Simulation summary

We ran r²SCAN+SOC on GaZn5 [P-6m2] and found that its volume per atom is 15 Å^3/atom. We ran DFT-LDA on V₂Pd [P4/nmm, tetragonal] (under an applied pressure of 2 GPa) and found that its volume per atom is 13 Å^3/atom. We ran DFT (PBEsol) on In₃SbTe₂ [Immm, orthorhombic] (under an applied pressure of 1.5 GPa) and found that its volume per atom is 28 Å^3/atom. When MnO2 [Pnnm] (at 4.5 GPa) is calculated with DFT (r2SCAN), the volume per atom is 9 Å^3/atom. In the lab, MnO2 (P42/mnm) at ambient pressure shows a volume of 9.24 Å³/atom (diffraction). When Al₂Ga₂P₂BiSb [Pmm2, orthorhombic] is calculated with DFT (r2SCAN), the volume per atom is 25 Å^3/atom. We ran DFT (PBEsol) on KNa₂Sb [Fm-3m, cubic] (biaxially strained by -0.8% in the (001) plane) and found that its volume per atom is 28 Å^3/atom. When MnNi₂ [Fd-3m, cubic] is calculated with DFT (PBEsol) (remark: not the ground state), the volume per atom is 12 Å^3/atom. When InGaB2N4 [I-42m] is calculated with PET-OMat-S (machine-learned potential), the volume per atom is 9 Å^3/atom. When MgZn₃Se₃Te [P3m1, trigonal] is calculated with DFT (r2SCAN), the volume per atom is 25 Å^3/atom. When MgHg₂ZnSe₄ [P-42m, tetragonal] is calculated with hybrid DFT (HSE06), the volume per atom is 27 Å^3/atom. When IrNi [Pmmn] is calculated with MACE-MPA-0 (machine-learned potential), the volume per atom is 13 Å^3/atom. We ran r²SCAN+rVV10 on γ-GeSe and found that its volume per atom is 24 Å^3/atom. In the lab, GeSe (Pnma) shows a volume of 22.57 Å³/atom (diffraction). When Hg₃Zn₂Te₅ [I-4m2, tetragonal] (uniaxially strained by +1.2% along [001]) is calculated with BEEF-vdW, the volume per atom is 35 Å^3/atom. We ran optB88-vdW on Hf₂CSe [R3m, rhombohedral] and found that its volume per atom is 16 Å^3/atom. When In₂AlN₂Sb [P3m1, trigonal] is calculated with r²SCAN+SOC, the volume per atom is 19 Å^3/atom. When Pt6SnPb5 [R32] (-1.5% biaxial strain in the (0001) plane) is calculated with OFR2, the volume per atom is 21 Å^3/atom. When Zr2InS [R3m] is calculated with BLYP, the volume per atom is 22 Å^3/atom. We ran DFT (r2SCAN) on ScInN2 [R-3m] and found that its volume per atom is 12 Å^3/atom. When K₂Li₂SeTe [P4mm, tetragonal] is calculated with DFT (PBEsol), the volume per atom is 26 Å^3/atom. We ran MACE-MPA-0 (machine-learned potential) on Cs2HgBr3Cl [Cm] and found that its volume per atom is 41 Å^3/atom. We ran PET-MAD-S 1.6 (machine-learned potential) on NbMo₃ [Immm, orthorhombic] and found that its volume per atom is 16 Å^3/atom. When Sn₅S₄Te [R-3m, rhombohedral] is calculated with DFT-LDA, the volume per atom is 24 Å^3/atom. We ran DFT (r2SCAN) on InAlSe₃ [Cc, monoclinic] and found that its volume per atom is 28 Å^3/atom. We ran DFT (r2SCAN) on Rh₄NiAu [P4/mmm, tetragonal] and found that its volume per atom is 14 Å^3/atom.